Simulation summary

| formula | symmetry | case | method | result | lab value |
|---|---|---|---|---|---|
| Cu2CrS4 | I-42m | - | rVV10 | cell volume per atom 19.9 Å³/atom | - |
| NbS2 (niobium disulfide) | R-3m | biaxial ε∥ = -1.5%, (0001) plane | HSE06+D3(BJ) | DOS near EF (about ±0.2 eV) 0.409 states/eV per atom; mean carrier speed at the Fermi energy 6.166 10⁵ m/s; strain energy per atom 5.796 meV per atom; mean in-plane stress σ∥ (positive = tensile) -3.484 GPa | - |
| Au5GaSb | P4/mmm | - | PBEsol | bulk modulus B0 127 GPa | - |
| BiSI (bismuth sulfoiodide) | C2/m | - | rev-vdW-DF2 | cell volume per atom 32.1 Å³/atom | BiSI (Pnma): volume = 29.62 Å³/atom (diffraction) |
| InGaMgO4 | Imma | - | r2SCAN+D4 | static dielectric constant ε0 9.8 | - |
| MgCuPdAu | Pmmm | - | HSE06 | theoretical bandgap 0.00 eV | - |
| Y2CuAl3 | P3m1 | - | MACE-MPA-0 (machine-learned potential) | minimum optical phonon frequency ω_min at the Γ point (imaginary modes negative) 65.78 cm⁻¹ | - |
| Zr2CAs | R3m | - | mBEEF | formation energy from the elements -1.04 eV per atom | - |